Task: estimate the DFT (PBEsol) result for ThCr2Si2-type LaCo2P2.
Answer: DOS near EF (about ±0.2 eV) 0.731 states/eV per atom, spin polarization ratio near the Fermi energy 34.22 % and maximum atom-resolved spin moment 0.454 μB
When LaCo2P2 (I4/mmm) is measured, the ordered moment is 0.46 μB (single crystal, for Co, 2 K, spontaneous magnetisation per Co).